Relaxed structures from a DFT study of W on Mg's site in MgAl2O4 (Fd-3m)

They can include metastable forms and reference structures, such as a clean host or a free molecule. Learned potentials proposed many of the starting structures, and made any amorphous part.

A periodic cell (Al24Mg11O48W, charge +1, atomic moments summing to 2.7 μB), relaxed in r2SCAN with forces of up to 0.36 eV/Å left:
84
Lattice="-8.0847 -4.0424 4.0424 -4.0424 4.0424 8.0847 -4.0424 8.0847 -4.0424" pbc="T T T"
Al -4.033 6.041 -2.012
O -5.951 6.18 -1.89
O -10.073 3.908 -0.134
O -4.125 6.21 -0.112
O -5.923 8 -0.118
Al -2.051 2.013 0.007
Al -8.055 4.066 0.014
Al -6.042 6.086 0.002
O -3.94 1.918 0.125
O -6.163 4.18 0.128
O -7.974 5.983 0.146
Mg -7.076 1.019 1.027
Mg -7.052 9.123 0.999
W -10.961 5.205 1.172
O -3.949 0.114 1.924
O -10.199 1.916 1.932
O -2.133 1.909 1.915
O -7.979 4.206 1.925
O -6.124 5.98 1.916
Al -2.058 0.001 2.015
Al -4.047 2.027 2.031
Al -6.043 4.054 2.029
Al -10.08 0.002 2.05
O -5.961 2.147 2.14
O -12.267 3.906 2.059
O -4.143 3.939 2.125
Al -7.965 6.126 2.07
O -8.165 -0.122 2.169
O -8.146 8.026 2.166
O -9.871 6.319 2.261
Mg -5.064 -1.002 3.04
Mg -9.082 3.051 3.049
Mg -5.022 7.097 3.049
O -8.218 -1.99 3.913
O -4.153 2.141 3.933
O -5.949 3.953 3.927
O -9.963 -0.121 3.966
Al -6.057 2.052 4.048
Al -4.037 4.05 4.032
O -8.154 6.206 3.977
O -9.965 8.026 3.986
Al -8.07 0.037 4.062
Al -12.116 4.068 4.076
Al -8.05 8.106 4.081
O -6.16 0.121 4.196
O -7.964 1.931 4.168
O -10.205 4.206 4.153
O -11.986 5.984 4.158
Al -10.063 6.126 4.167
O -6.141 8.198 4.183
O -7.957 9.991 4.174
Mg -11.104 1.021 5.056
Mg -7.051 5.052 5.08
Mg -11.132 9.124 5.078
O -3.931 4.152 5.933
O -7.937 0.121 5.971
O -6.157 1.975 5.973
O -12.004 4.179 5.969
O -10.214 5.98 6.008
O -7.948 8.197 5.991
Al -6.013 0.136 6.119
Al -8.081 2.051 6.076
Al -10.103 4.054 6.089
Al -12.128 6.085 6.091
O -9.99 2.148 6.172
O -8.204 3.953 6.182
O -14.02 6.178 6.18
O -5.944 6.183 6.189
O -12.249 8 6.206
Mg -9.093 -1.001 7.068
Mg -5.017 3.07 7.114
Mg -9.083 7.097 7.11
O -8.2 2.142 7.979
O -10.005 3.938 7.988
O -12.244 6.208 8.006
Al -10.102 2.027 8.085
Al -8.099 4.05 8.096
Al -14.143 6.043 8.098
O -10.208 0.114 8.185
O -12.006 1.918 8.191
O -6.198 4.152 8.201
O -10.218 1.907 10
Al -10.116 -0.001 10.075
Al -12.126 2.012 10.079

A periodic cell (Al24Mg11O48W, charge +4), relaxed in HSE06:
84
Lattice="-8.0847 -4.0424 4.0424 -4.0424 4.0424 8.0847 -4.0424 8.0847 -4.0424" pbc="T T T"
Al -4.033 5.896 -2.022
O -5.894 6.205 -1.945
O -4.105 6.223 -0.17
O -5.899 7.999 -0.16
Al -2.155 2.004 0.004
O -10.096 4.024 -0.003
Al -7.94 4.053 -0.004
Al -6.021 6.082 -0.028
O -3.967 1.89 0.125
O -6.118 4.182 0.093
O -7.962 5.961 0.099
Mg -7.083 1.009 1.025
W -11.115 5.054 1.007
Mg -7.074 9.096 0.998
O -3.969 0.113 1.906
O -10.217 1.878 1.906
O -2.112 1.885 1.893
O -7.978 4.187 1.879
O -6.114 5.967 1.871
Al -2.156 -0.005 2.013
Al -4.069 2.026 2.028
O -12.126 4.026 2.028
Al -6.021 4.042 2.017
O -10.099 6.084 2.022
Al -7.935 6.07 2.004
O -5.968 2.148 2.127
O -4.135 3.922 2.106
O -8.235 7.931 2.102
O -8.172 -0.169 2.174
Mg -5.066 -0.992 3.014
Mg -9.086 3.051 3.036
Mg -5.022 7.043 3.029
O -4.154 2.132 3.927
O -5.939 3.963 3.911
O -8.248 6.136 3.875
O -10.02 7.93 3.888
O -8.094 -2.014 4.029
O -9.948 -0.169 3.95
Al -8.084 0.149 4.039
Al -6.056 2.067 4.024
Al -4.042 4.03 4.003
Al -8.098 8.031 4.024
O -10.243 4.187 4.145
O -6.192 0.112 4.162
O -7.97 1.966 4.152
Al -12.126 4.053 4.182
O -12.023 5.961 4.161
Al -10.118 6.071 4.188
O -6.177 8.107 4.161
O -7.962 9.962 4.161
Mg -11.097 1.009 5.039
Mg -7.073 5.048 5.05
Mg -11.124 9.096 5.049
O -7.96 0.111 5.93
O -6.184 1.964 5.938
O -7.962 8.106 5.945
O -12.03 4.182 6.004
O -3.909 4.155 5.963
O -10.252 5.967 6.009
Al -6.068 0.15 6.054
Al -8.098 2.067 6.066
Al -10.106 4.042 6.101
Al -12.151 6.082 6.102
Al -6.042 8.023 6.081
O -9.995 2.148 6.154
O -8.211 3.964 6.183
O -5.899 6.123 6.223
O -14.067 6.205 6.228
O -12.283 7.999 6.224
Mg -9.108 -0.992 7.057
Mg -5.059 3.027 7.064
Mg -9.093 7.043 7.101
O -8.196 2.132 7.969
O -10.016 3.922 7.988
O -12.292 6.223 8.018
Al -10.094 2.026 8.053
Al -8.119 4.03 8.081
Al -14.145 5.897 8.09
O -10.217 0.113 8.153
O -11.997 1.89 8.156
O -6.159 4.155 8.213
Al -10.109 -0.005 9.966
O -10.229 1.884 10.01
Al -12.118 2.004 9.967

A periodic cell (Al24Mg11O48W, charge +3, net moment 1 μB), relaxed in HSE06:
84
Lattice="-8.0847 -4.0424 4.0424 -4.0424 4.0424 8.0847 -4.0424 8.0847 -4.0424" pbc="T T T"
Al -4.037 5.932 -2.023
O -5.913 6.188 -1.936
O -4.121 6.197 -0.153
O -5.908 7.986 -0.155
Al -2.112 2.017 0.007
O -10.069 3.959 -0.034
Al -7.986 4.04 0.001
Al -6.037 6.069 -0.023
O -3.948 1.901 0.122
O -6.142 4.167 0.099
O -7.975 5.954 0.099
Mg -7.078 1.011 1.021
W -11.121 5.05 1.003
Mg -7.07 9.09 0.995
O -3.948 0.116 1.904
O -10.217 1.882 1.906
O -2.105 1.892 1.899
O -7.986 4.177 1.888
O -6.138 5.963 1.879
Al -2.112 -0.009 2.009
Al -4.056 2.029 2.028
Al -6.035 4.043 2.019
Al -7.984 6.07 2.002
O -5.961 2.145 2.129
O -4.138 3.929 2.116
O -12.153 3.959 2.057
O -10.074 6.141 2.051
O -8.224 7.945 2.108
O -8.179 -0.145 2.161
Mg -5.056 -0.987 3.014
Mg -9.087 3.037 3.036
Mg -5.029 7.049 3.026
O -9.96 -0.145 3.944
O -4.15 2.135 3.93
O -5.943 3.957 3.918
O -8.241 6.146 3.882
O -10.015 7.946 3.9
O -8.119 -1.944 4
Al -8.083 0.117 4.039
Al -6.055 2.056 4.028
Al -4.043 4.038 4.018
Al -8.096 8.045 4.027
Al -12.121 4.039 4.138
O -10.234 4.176 4.138
O -12.023 5.954 4.148
Al -10.121 6.071 4.14
O -6.184 0.117 4.157
O -7.969 1.952 4.153
O -6.178 8.126 4.156
O -7.967 9.966 4.156
Mg -11.101 1.01 5.045
Mg -7.073 5.057 5.049
Mg -11.127 9.091 5.053
O -7.965 0.117 5.938
O -6.182 1.948 5.941
O -7.966 8.126 5.946
O -12.023 4.167 5.981
O -3.916 4.159 5.971
O -10.244 5.963 5.985
Al -6.068 0.115 6.055
Al -8.094 2.056 6.067
Al -10.103 4.043 6.088
Al -12.146 6.07 6.086
Al -6.047 8.041 6.075
O -9.993 2.145 6.161
O -8.203 3.958 6.18
O -5.907 6.14 6.215
O -14.059 6.188 6.209
O -12.278 7.986 6.214
Mg -9.108 -0.987 7.067
Mg -5.059 3.02 7.063
Mg -9.096 7.049 7.094
O -8.192 2.135 7.972
O -10.006 3.929 7.984
O -12.277 6.198 8.001
Al -10.094 2.029 8.066
Al -8.104 4.038 8.08
Al -14.147 5.933 8.085
O -10.218 0.116 8.174
O -12 1.901 8.173
O -6.15 4.159 8.206
Al -10.114 -0.009 10.01
O -10.223 1.892 10.015
Al -12.115 2.017 10.009

A periodic cell (Al24Mg11O48W, charge +2, net moment 2 μB), relaxed in HSE06 with forces of up to 0.23 eV/Å left:
84
Lattice="-8.0847 -4.0424 4.0424 -4.0424 4.0424 8.0847 -4.0424 8.0847 -4.0424" pbc="T T T"
Al -4.042 5.992 -2.019
O -5.933 6.184 -1.922
O -10.013 3.945 -0.085
O -4.137 6.189 -0.132
O -5.934 7.98 -0.13
Al -2.085 2.021 -0.007
Al -8.018 4.04 -0.006
Al -6.049 6.068 -0.01
O -3.941 1.903 0.113
O -6.155 4.162 0.104
O -7.979 5.952 0.107
Mg -7.074 1.009 1.011
W -11.121 5.057 1.002
Mg -7.072 9.094 1.006
O -3.936 0.116 1.901
O -10.219 1.908 1.905
O -2.111 1.9 1.899
O -7.982 4.165 1.896
O -6.154 5.956 1.895
Al -2.079 -0.005 2.019
Al -4.05 2.026 2.022
Al -6.046 4.039 2.02
Al -8.018 6.067 2.018
O -8.19 -0.128 2.142
O -5.957 2.135 2.13
O -12.209 3.945 2.109
O -4.145 3.927 2.123
O -10.012 6.152 2.107
O -8.208 7.958 2.121
Mg -5.044 -0.993 3.011
Mg -9.081 3.028 3.042
Mg -5.041 7.062 3.029
O -8.178 -1.928 3.945
O -9.98 -0.128 3.932
O -4.15 2.13 3.928
O -5.947 3.94 3.924
O -8.212 6.161 3.911
O -10.002 7.957 3.915
Al -8.088 0.065 4.034
Al -6.057 2.034 4.031
Al -4.046 4.037 4.027
Al -8.088 8.066 4.035
Al -12.129 4.04 4.105
O -10.226 4.165 4.14
O -12.015 5.952 4.143
Al -10.104 6.067 4.107
O -6.182 0.096 4.155
O -7.968 1.921 4.155
O -6.175 8.166 4.153
O -7.967 9.993 4.155
Mg -11.111 1.009 5.048
Mg -7.073 5.05 5.049
Mg -11.117 9.093 5.051
O -7.967 0.095 5.94
O -6.181 1.919 5.941
O -7.97 8.166 5.948
O -12.019 4.162 5.967
O -3.922 4.157 5.967
O -10.228 5.956 5.969
Al -6.062 0.063 6.061
Al -8.091 2.034 6.066
Al -10.102 4.039 6.076
Al -12.133 6.068 6.074
Al -6.057 8.064 6.065
O -9.993 2.135 6.165
O -8.198 3.94 6.175
O -14.045 6.185 6.19
O -5.935 6.159 6.187
O -12.253 7.98 6.189
Mg -9.111 -0.993 7.079
Mg -5.066 3.018 7.057
Mg -9.094 7.062 7.082
O -8.193 2.13 7.972
O -10 3.926 7.977
O -12.255 6.189 7.986
Al -10.1 2.026 8.072
Al -8.095 4.037 8.077
Al -14.142 5.993 8.081
O -10.221 0.117 8.186
O -12.009 1.903 8.181
O -6.155 4.157 8.2
Al -10.104 -0.004 10.043
O -10.224 1.9 10.011
Al -12.129 2.021 10.037

A periodic cell (Al24Mg11O48W, charge +1, net moment 3 μB), relaxed in HSE06:
84
Lattice="-8.0847 -4.0424 4.0424 -4.0424 4.0424 8.0847 -4.0424 8.0847 -4.0424" pbc="T T T"
Al -4.047 6.07 -2.032
O -5.958 6.169 -1.92
O -10.004 3.864 -0.122
O -4.152 6.176 -0.12
O -5.958 7.978 -0.114
Al -2.107 2.018 -0.004
Al -8.019 4.036 -0.023
Al -6.049 6.074 -0.017
O -3.97 1.906 0.111
O -6.161 4.152 0.108
O -7.951 5.951 0.108
W -10.93 5.249 0.807
Mg -7.079 1.012 1.004
Mg -7.085 9.098 0.992
O -3.959 0.1 1.916
O -10.217 1.9 1.895
O -2.158 1.909 1.901
O -8.002 4.172 1.888
O -6.159 5.95 1.904
Al -2.039 -0.002 2.016
Al -4.066 2.009 2.025
Al -6.059 4.042 2.015
Al -8.018 6.083 2.021
O -8.201 -0.119 2.13
O -5.976 2.142 2.129
O -12.257 3.925 2.128
O -4.163 3.925 2.121
O -8.211 7.973 2.118
O -10.006 6.187 2.19
Mg -9.12 3.046 3.021
Mg -5.047 7.078 3.007
Mg -5.091 -1.033 3.05
O -8.277 -1.908 3.925
O -10.004 -0.113 3.925
O -4.172 2.141 3.933
O -5.965 3.946 3.923
O -8.208 6.18 3.918
O -10.006 7.982 3.92
Al -8.109 0.081 4.021
Al -6.077 2.048 4.033
Al -4.057 4.038 4.018
Al -12.133 4.051 4.027
Al -8.098 8.085 4.042
O -7.995 1.944 4.149
Al -10.116 6.074 4.102
O -6.179 8.17 4.142
O -7.976 9.986 4.136
O -6.195 0.149 4.152
O -10.223 4.172 4.151
O -12.023 5.969 4.152
Mg -11.132 1.009 5.046
Mg -7.092 5.054 5.049
Mg -11.129 9.106 5.046
O -7.974 0.103 5.93
O -12.023 4.163 5.941
O -7.981 8.193 5.942
O -6.192 1.944 5.951
O -3.93 4.166 5.96
O -10.23 5.965 5.966
Al -6.062 0.083 6.066
Al -8.104 2.044 6.059
Al -10.119 4.043 6.061
Al -12.141 6.059 6.056
Al -6.083 8.081 6.06
O -10.006 2.131 6.158
O -8.215 3.943 6.173
O -14.048 6.178 6.166
O -5.961 6.173 6.171
O -12.254 7.982 6.172
Mg -9.107 -1.019 7.052
Mg -5.064 3.043 7.08
Mg -9.096 7.08 7.068
O -8.211 2.125 7.959
O -10.017 3.926 7.966
O -12.248 6.179 7.966
Al -10.115 2.023 8.055
Al -8.111 4.033 8.09
Al -14.153 5.995 8.073
O -10.232 0.103 8.161
O -12.031 1.903 8.163
O -6.201 4.156 8.19
Al -10.103 -0.01 10.021
O -10.234 1.902 9.955
Al -12.15 2.033 10.022

A periodic cell (Al24Mg11O48W, net moment 4 μB), relaxed in HSE06 with forces of up to 0.13 eV/Å left:
84
Lattice="-8.0847 -4.0424 4.0424 -4.0424 4.0424 8.0847 -4.0424 8.0847 -4.0424" pbc="T T T"
Al -4.056 5.995 -2.031
O -5.984 6.135 -1.902
O -10.047 3.813 -0.191
O -4.151 6.162 -0.118
O -5.946 7.961 -0.129
Al -2.015 2.015 0
Al -8.069 4.022 -0.004
Al -6.063 6.052 -0.016
O -3.933 1.903 0.115
O -6.169 4.15 0.101
O -7.989 5.944 0.117
Mg -7.075 1.012 1.015
Mg -7.069 9.096 0.971
W -10.89 5.01 1.233
O -3.955 0.095 1.916
O -10.223 1.86 1.9
O -2.139 1.889 1.911
O -7.931 4.164 1.904
O -6.149 5.965 1.894
Al -2.063 -0.03 2.005
Al -4.043 2.015 2.018
Al -6.045 4.042 2.008
Al -8.019 6.094 2.03
O -8.191 -0.111 2.119
O -5.949 2.139 2.117
O -12.314 3.814 2.076
O -4.146 3.933 2.118
O -8.159 8.009 2.138
O -9.931 6.38 2.192
Mg -5.091 -1.02 3.047
Mg -9.146 3.079 2.976
Mg -5.035 7.064 3.033
O -8.222 -1.875 3.901
O -10.003 -0.111 3.931
O -4.159 2.138 3.918
O -5.947 3.948 3.913
O -8.188 6.174 3.934
Al -8.088 0.018 4.035
Al -6.078 2.05 4.021
Al -4.039 4.041 4.027
O -9.984 8.009 3.964
Al -8.078 8.08 4.045
O -7.992 1.946 4.131
Al -12.127 4.022 4.053
O -12.005 5.944 4.134
Al -10.092 6.094 4.104
O -6.17 8.159 4.148
O -7.976 9.96 4.146
O -6.172 0.156 4.156
O -10.218 4.164 4.191
Mg -11.107 1.012 5.047
Mg -7.07 5.041 5.052
Mg -11.151 9.097 5.054
O -6.174 1.975 5.949
O -3.931 4.143 5.927
O -7.967 0.156 5.951
Al -8.101 2.05 6.045
O -12.022 4.15 5.954
O -10.229 5.964 5.973
O -7.974 8.159 5.953
Al -6.043 0.125 6.079
Al -10.114 4.042 6.078
O -14.024 6.134 6.138
Al -12.138 6.052 6.06
Al -6.056 8.063 6.066
O -10.006 2.139 6.173
O -8.21 3.948 6.175
O -5.957 6.164 6.166
O -12.251 7.962 6.177
Mg -9.075 -1.02 7.032
Mg -5.022 3.058 7.1
Mg -9.089 7.064 7.087
O -8.205 2.138 7.964
O -10.005 3.933 7.977
O -12.24 6.162 7.971
Al -10.105 2.016 8.08
Al -8.096 4.041 8.083
Al -14.153 5.995 8.066
O -10.206 0.095 8.168
O -12.007 1.903 8.189
O -6.196 4.143 8.191
O -10.212 1.889 9.984
Al -10.118 -0.03 10.06
Al -12.122 2.015 10.107

A periodic cell (Al24Mg11O48W, charge -1, net moment 3 μB), relaxed in HSE06 with forces of up to 0.20 eV/Å left:
84
Lattice="-8.0847 -4.0424 4.0424 -4.0424 4.0424 8.0847 -4.0424 8.0847 -4.0424" pbc="T T T"
Al -4.024 6.075 -2.004
O -5.961 6.149 -1.879
O -9.995 3.914 -0.164
O -4.133 6.178 -0.099
O -5.964 7.974 -0.096
Al -2.097 1.896 -0.026
Al -8.099 4.067 -0.009
Al -6.059 6.07 0.002
O -3.99 1.881 0.102
O -6.188 4.165 0.106
O -7.966 5.976 0.123
W -11.183 5.481 0.928
Mg -7.089 9.14 0.981
Mg -7.112 0.974 1.057
O -2.198 1.844 1.893
O -7.987 4.188 1.911
O -6.161 5.966 1.907
Al -2.102 -0.042 2.039
O -4.054 0.079 1.963
O -10.167 1.888 1.955
Al -4.091 1.982 2.005
Al -6.072 4.044 1.996
Al -8.036 6.111 2.032
Al -10.055 -0.033 2.068
O -5.992 2.15 2.117
O -12.284 3.912 2.135
O -4.162 3.922 2.055
O -8.133 -0.242 2.223
O -9.916 6.276 2.212
O -8.132 8.031 2.187
Mg -9.074 3.048 3.049
Mg -5.047 7.091 3.017
Mg -5.204 -1.063 3.107
O -8.497 -2.779 3.623
O -4.138 2.15 3.862
O -5.947 3.965 3.883
Al -3.989 4.011 3.932
O -8.175 6.204 3.948
O -9.897 -0.243 3.989
Al -12.131 4.066 4.023
O -9.936 8.032 3.991
Al -6.038 2.102 4.066
O -10.21 4.188 4.139
Al -10.091 6.111 4.088
Al -8.035 8.112 4.089
Al -7.926 -0.072 4.194
O -6.022 0.287 4.247
O -7.946 1.924 4.176
O -12 5.976 4.157
O -6.124 8.21 4.188
O -7.937 10.019 4.186
Mg -11.064 0.972 5.011
Mg -7.096 5.025 5.026
Mg -11.141 9.14 5.035
O -3.865 4.012 5.747
O -12.016 4.166 5.936
O -6.113 2.072 6.01
O -10.217 5.967 5.963
O -7.935 8.209 5.999
Al -5.983 0.181 6.14
O -7.875 0.284 6.098
O -10.005 2.15 6.131
Al -8.056 2.1 6.085
Al -10.126 4.044 6.052
Al -12.121 6.07 6.064
O -6.018 6.178 6.104
O -8.238 3.965 6.176
O -14.003 6.149 6.161
O -12.221 7.975 6.159
Mg -9.016 -1.064 6.92
Mg -9.105 7.092 7.076
Mg -4.959 3.232 7.163
Al -10.117 1.983 8.031
O -8.26 2.149 7.984
O -10.066 3.923 7.96
O -12.224 6.18 7.99
O -10.159 0.079 8.068
O -12.02 1.881 8.13
Al -8.189 4.01 8.134
Al -14.128 6.074 8.098
O -6.374 4.012 8.258
O -10.23 1.844 9.922
Al -10.085 -0.042 10.017
Al -12.149 1.897 10.023

A periodic cell (Al24Mg11O48W, charge -2, net moment 4 μB), relaxed in HSE06:
84
Lattice="-8.0847 -4.0424 4.0424 -4.0424 4.0424 8.0847 -4.0424 8.0847 -4.0424" pbc="T T T"
Al -4.026 6.091 -2.003
O -5.966 6.142 -1.864
O -9.962 3.909 -0.172
O -4.137 6.178 -0.087
O -5.971 7.974 -0.083
Al -2.089 1.899 -0.025
Al -8.101 4.07 -0.004
Al -6.061 6.072 0.012
O -3.997 1.872 0.104
O -6.183 4.163 0.109
O -7.959 5.974 0.129
W -11.243 5.511 0.88
Mg -7.094 9.151 0.984
Mg -7.107 0.978 1.055
O -2.224 1.834 1.899
O -7.97 4.183 1.92
O -6.159 5.966 1.915
O -4.086 0.07 1.983
O -10.17 1.899 1.952
Al -4.102 1.971 2.007
Al -6.07 4.045 2.001
Al -8.048 6.108 2.044
Al -10.06 -0.021 2.062
Al -2.109 -0.049 2.05
O -5.995 2.154 2.119
O -4.164 3.921 2.052
Al -10.024 8.231 2.098
O -8.152 -0.225 2.185
O -12.294 3.909 2.16
O -9.877 6.288 2.246
O -8.115 8.04 2.196
Mg -9.081 3.059 3.041
Mg -5.05 7.096 3.027
Mg -5.247 -1.086 3.14
O -8.59 -2.873 3.533
O -4.137 2.149 3.854
O -5.938 3.965 3.888
Al -3.969 4.002 3.924
O -9.937 -0.225 3.971
Al -12.127 4.07 4.021
O -8.151 6.215 3.971
O -9.927 8.04 4.007
Al -6.036 2.106 4.081
Al -10.078 6.108 4.074
Al -8.033 8.123 4.089
Al -7.927 -0.094 4.195
O -7.947 1.935 4.175
O -10.203 4.183 4.152
O -11.993 5.974 4.163
O -6.125 8.23 4.18
O -7.936 10.033 4.186
O -6.005 0.308 4.261
Mg -11.067 0.978 5.015
Mg -7.091 5.021 5.031
Mg -11.138 9.151 5.028
O -3.828 3.973 5.72
O -12.013 4.163 5.939
O -6.106 2.086 6.016
O -10.207 5.966 5.963
O -7.943 8.23 5.997
O -7.861 0.308 6.117
Al -8.041 2.106 6.086
O -10.004 2.154 6.127
Al -10.122 4.045 6.053
Al -12.11 6.072 6.062
O -6.045 6.209 6.078
O -8.235 3.965 6.184
O -13.986 6.142 6.157
O -12.206 7.974 6.152
Mg -8.982 -1.086 6.875
Mg -9.095 7.096 7.072
Mg -4.957 3.255 7.166
O -10.139 0.07 8.036
Al -10.116 1.971 8.021
O -8.269 2.149 7.986
O -10.071 3.921 7.958
O -12.209 6.178 7.985
O -12.019 1.872 8.126
Al -14.125 6.091 8.097
Al -8.199 4.002 8.153
O -6.403 3.973 8.295
O -10.223 1.834 9.899
Al -10.072 -0.048 10.013
Al -12.147 1.898 10.034

A periodic cell (Al24Mg11O48W, charge -4, net moment 2 μB), relaxed in HSE06 with forces of up to 0.10 eV/Å left:
84
Lattice="-8.0847 -4.0424 4.0424 -4.0424 4.0424 8.0847 -4.0424 8.0847 -4.0424" pbc="T T T"
Al -4.04 6.081 -2.032
Al -6.111 8.046 -1.987
O -5.964 6.129 -1.912
O -9.952 3.877 -0.163
O -4.159 6.14 -0.095
O -5.984 7.939 -0.081
Al -2.005 1.936 0.033
Al -8.066 4.019 -0.032
O -6.098 4.146 0.036
Al -6.052 6.033 -0.024
O -3.944 1.899 0.136
O -7.904 5.904 0.076
W -11.115 5.815 1.005
Mg -7.132 9.105 0.99
Mg -7.092 1.043 1.109
O -7.789 4.036 1.816
O -10.204 1.909 1.919
O -2.206 1.852 1.942
Al -5.979 4.057 1.943
O -6.156 5.95 1.886
Al -10.088 -0.018 2.034
O -4.04 0.079 2.02
Al -4.054 1.987 2.045
Al -8.101 5.991 1.986
O -8.193 -0.171 2.147
O -5.9 2.208 2.082
O -4.09 3.969 2.073
O -8.209 7.924 2.12
O -12.286 3.878 2.171
O -9.724 5.285 2.396
Mg -9.201 3.295 2.921
Mg -5.084 7.041 3.071
Mg -5.281 -1.092 3.251
O -8.466 -2.804 3.656
O -9.975 -0.171 3.93
O -4.115 2.198 3.89
O -5.887 4.05 3.868
O -10.002 7.925 3.914
Al -3.926 4.041 3.952
Al -10.14 5.992 4.018
O -8.147 6.199 3.975
Al -8.104 8.076 4.019
Al -7.981 0.033 4.142
O -6.1 0.492 4.069
O -8.002 2.16 4.119
Al -6.072 2.234 4.059
Al -12.156 4.019 4.056
O -7.984 9.994 4.139
O -12.048 5.904 4.221
O -6.177 8.212 4.155
O -10.307 4.037 4.332
Mg -11.013 1.043 5.03
Mg -7.075 5.033 5.047
Mg -11.133 9.105 4.99
O -3.828 4.03 5.761
O -7.968 8.212 5.946
Al -6.168 0.038 5.956
O -8.054 0.493 6.021
O -6.145 2.162 5.977
O -12.087 4.145 6.024
O -10.236 5.95 5.966
Al -14.109 8.045 6.011
Al -8.064 2.234 6.05
Al -10.18 4.058 6.143
Al -12.146 6.033 6.071
O -6.003 6.191 6.12
O -12.204 7.94 6.139
O -10.041 2.209 6.222
O -8.254 4.051 6.234
O -14.035 6.129 6.159
Mg -8.869 -1.094 6.84
Mg -9.052 7.041 7.038
Mg -4.945 3.292 7.178
O -8.233 2.198 8.007
O -10.049 3.969 8.032
O -12.218 6.14 7.964
O -10.102 0.079 8.082
Al -10.078 1.987 8.068
Al -14.155 6.08 8.083
O -11.987 1.899 8.179
Al -8.171 4.041 8.196
O -6.361 4.031 8.295
O -10.181 1.852 9.918
Al -12.091 1.935 10.117

A periodic cell (Al24Mg11O48W, charge -3, net moment 3 μB), relaxed in HSE06:
84
Lattice="-8.0847 -4.0424 4.0424 -4.0424 4.0424 8.0847 -4.0424 8.0847 -4.0424" pbc="T T T"
Al -4.037 6.096 -2.031
Al -6.108 8.056 -1.996
O -5.961 6.148 -1.914
O -9.959 3.925 -0.153
O -4.155 6.158 -0.104
O -5.984 7.953 -0.084
Al -2.039 1.926 -0.01
Al -8.058 4.027 -0.03
O -6.107 4.163 0.032
Al -6.058 6.048 -0.022
O -3.947 1.899 0.127
O -7.939 5.919 0.096
W -11.116 5.721 1.007
Mg -7.133 9.103 1.006
Mg -7.105 1.043 1.106
O -7.783 4.038 1.825
O -10.202 1.922 1.92
O -2.162 1.866 1.912
Al -5.973 4.048 1.942
O -6.147 5.952 1.888
Al -10.092 -0.011 2.03
O -4.019 0.093 2.01
Al -4.04 1.998 2.033
Al -8.064 5.98 2.023
O -5.897 2.194 2.08
O -4.084 3.961 2.068
O -8.222 7.907 2.118
O -8.19 -0.185 2.161
O -12.275 3.925 2.163
O -9.702 5.313 2.42
Mg -9.185 3.285 2.937
Mg -5.082 7.054 3.068
Mg -5.219 -1.037 3.19
O -8.486 -2.784 3.636
O -9.961 -0.185 3.933
O -4.107 2.182 3.882
O -5.887 4.027 3.869
O -10.004 7.907 3.9
Al -3.94 4.033 3.951
O -8.126 6.201 3.996
Al -8.098 8.08 4.025
Al -7.989 0.007 4.134
O -6.109 0.448 4.072
O -8.002 2.125 4.12
Al -6.072 2.203 4.051
Al -12.152 4.027 4.065
Al -10.1 5.98 4.059
O -7.983 10.006 4.139
O -12.026 5.919 4.184
O -6.173 8.226 4.153
O -10.298 4.038 4.339
Mg -11.016 1.043 5.018
Mg -7.074 5.009 5.048
Mg -11.117 9.103 4.989
O -3.842 4.028 5.758
O -7.97 8.226 5.949
Al -6.16 0.018 5.963
O -8.05 0.448 6.013
O -6.145 2.112 5.978
O -12.09 4.163 6.016
O -10.235 5.952 5.975
Al -14.118 8.056 6.014
Al -8.071 2.203 6.051
Al -10.181 4.048 6.149
Al -12.145 6.048 6.064
O -6.02 6.194 6.103
O -12.207 7.953 6.139
O -10.042 2.194 6.226
O -8.254 4.027 6.236
O -14.036 6.148 6.162
Mg -8.932 -1.037 6.904
Mg -9.055 7.054 7.041
Mg -4.961 3.276 7.161
O -8.24 2.182 8.016
O -10.054 3.961 8.038
O -12.227 6.158 7.967
O -10.113 0.093 8.103
Al -10.089 1.998 8.082
Al -14.154 6.096 8.086
O -11.996 1.899 8.175
Al -8.172 4.033 8.183
O -6.365 4.028 8.281
O -10.21 1.866 9.96
Al -12.132 1.926 10.084
